Computed values

Zr2CN [R-3m], (11-20) surface, 8.2 Å film / DFT (PBEsol) / density of states within about 0.2 eV of the Fermi level 0.263 states/eV per atom
ZnSnO3 [C2/m] / PBE+D3(BJ) / mean electron mass 0.17 electron masses
trigonal Cs$_{3}$SbAsI$_{9}$ [#156] / DFT (PBE) / volume 47.5 Å³ per atom
TiSb2 [I4/mcm], neutral Ti vacancy, 24-atom cell / DFT (LDA) / density of states within about 0.4 eV of the Fermi level 0.526 states/eV per atom
tetragonal RbMg$_{2}$AsSe [#119], neutral Rb$_\text{i}$, (001) biaxial strain ε = -1% (indexed on the ordered crystal's axes), 25 atoms per cell, elemental reference states / DFT (r2SCAN) (remark: doubtful: it includes the strain energy of another functional's geometry) / defect formation energy -0.04 eV
monoclinic TiHf$_{2}$NbC$_{4}$ [#12] / DFT (PBEsol) / lowest optical phonon at the zone centre (negative if imaginary) 157.1 cm⁻¹
hexagonal NaMo$_{3}$Se$_{3}$(0001) [#176], t$_{film}$ = 4.5 Å / PW91 (remark: doubtful: it includes the strain energy of another functional's geometry) / surface energy 1.01 J/m²
trigonal GaAlN$_{2}$(11$\bar{2}$0) [#156], t$_{film}$ = 9.5 Å / DFT (LDA) / ionization potential 6.16 eV
tetragonal MgZnTe$_{2}$ [#115] / WC / hole mass (harmonic mean over directions) 0.270 m_e
c-boron nitride / DFT (r2SCAN) / lattice constant a 3.613 Å / density 3.494 g/cm³ / mean distance to the nearest neighbour 1.565 Å / shortest distance between two atoms 1.565 Å [experiment: a = 3.615 Å (zinc blende, high-pressure form), density = 3.49 g/cm³ (cubic (c-BN))]
RbSrCl3 [Cmcm] / PBE+D3(BJ) / hole mass (harmonic mean over directions) 1.754 m_e
BaMg14Ga [Amm2] / DFT (r2SCAN) / density of states within about 0.4 eV of the Fermi level 0.451 states/eV per atom
TiNb2Mo2N5 [P3m1] / WC (remark: doubtful: it includes the strain energy of another functional's geometry) / energy of formation -1.30 eV per atom
cubic Ba$_{3}$Sr [#225], neutral Sr$_\text{Ba}$ (next to 8 Ba), 32-atom host supercell, Ba-rich regime / PET-OMat-S (machine-learned potential) / defect formation energy 0.02 eV
tetragonal Al$_{4}$P$_{2}$AsSb [#111], Ge$_\text{P}$, 1/8 substitution / DFT (PBE) / substitution energy 1.81 eV
cubic Ti (titanium) [#225], (1 1 0) face, t$_{film}$ = 5.7 Å / DFT (r2SCAN) / surface energy 2.04 J/m² [experiment: Ti (phase not stated): mean surface energy = 1.7 J/m² (high temperature, printed temperature unit doubtful)]
Cu3Au-type PtCu$_{3}$, neutral Cu$_\text{Pt}$, 32-atom host supercell, Cu-rich regime / DFT (PBEsol) / defect formation energy -0.07 eV
Ti2PBr [P-6m2], (11-20) surface, 5.1 Å film / vdW-DF2 / density of states within about 0.2 eV of the Fermi level 0.933 states/eV per atom
rhombohedral BaSrPI(11$\bar{2}$0) [#160], t$_{film}$ = 4.6 Å / MACE-MPA-0 (machine-learned potential) / surface energy 0.44 J/m²
rhombohedral LaAlH$_{6}$(11$\bar{2}$0) [#166], t$_{film}$ = 12.9 Å / DFT (PBEsol) / calculated band gap 2.14 eV
Sc4Sb4Se8Te3S, sheet / PET-MAD-S 1.6+D3(BJ) (machine-learned potential) (remark: doubtful: the cell and its end members may not have kept one structure) / energy of mixing from ScSbSe2Te and ScSbSe2S as such sheets -4.122 meV/atom
hexagonal Mn$_{3}$In [#187] / DFT (PBEsol) (remark: doubtful) / lattice constant a 2.818 Å / lattice constant c 8.097 Å / density 8.340 g/cm³ / mean distance to the nearest neighbour 2.487 Å / mean distance from In to its 12 nearest neighbours 2.824 Å
hexagonal Mo$_{3}$CrN$_{4}$ [#187], neutral Vac$_\text{Mo}$ (site 1 of 2), calculated in a cell of 32 atoms / DFT (PBEsol) / mean outward shift of the defect site's first shell of neighbours 0.025 Å / largest shift of a host atom 0.148 Å
γ′-Ni$_{3}$Ga, Sn$_\text{Ga}$, 1/8 substitution / DFT (PBE) / density of states within about 0.4 eV of the Fermi level 0.901 states/eV per atom / spin polarisation near the Fermi level -31.26 % / net spin moment of the cell 5.576 μB / largest spin moment on one atom 0.278 μB
tetragonal Al$_{5}$P$_{4}$As [#82] / DFT (PBE) / energy of formation -0.60 eV per atom
vacancy-ordered double perovskite cesium platinum iodide, Te$_\text{I}$, doped with 16.7% tellurium / DFT (LDA) (remark: doubtful) / net spin moment of the cell 0.164 μB / largest spin moment on one atom 0.050 μB
hexagonal TaMoS$_{2}$Te$_{2}$ [#187], neutral Mo$_\text{Ta}$, calculated in a cell of 24 atoms / PBE+D3(BJ) / mean outward shift of the defect site's first shell of neighbours -0.060 Å / largest shift of a host atom 0.064 Å
β-GaS [P63/mmc], sheet, 4 layers / PBE+D3 / ionization potential 5.60 eV [experiment: GaS (P63/mmc): ionisation energy = 6.5 eV]
trigonal ZnCd$_{7}$Te$_{8}$ [#156] / DFT (r2SCAN) / mean electron mass 0.10 electron masses
tetragonal Cd$_{2}$SSe [#123], As$_\text{S}$, doped with 12.5% arsenic / DFT (PBEsol) (remark: doubtful) / density of states within about 0.4 eV of the Fermi level 0.232 states/eV per atom
wadsleyite (magnesium orthosilicate) [#74] / DFT (PBEsol) / lattice constant a 5.713 Å / lattice constant b 11.46 Å / lattice constant c 8.261 Å [experiment: a = 5.698, b = 11.462, c = 8.257 Å (single crystal, single-crystal diffraction at zero pressure, on the paper's own axes)]
trigonal PbGe$_{2}$SeTe$_{2}$ [#156], neutral Ge$_\text{Pb}$, 24-site supercell, all Δμ = 0 relative to the elemental phases / rev-vdW-DF2 / defect formation energy 0.51 eV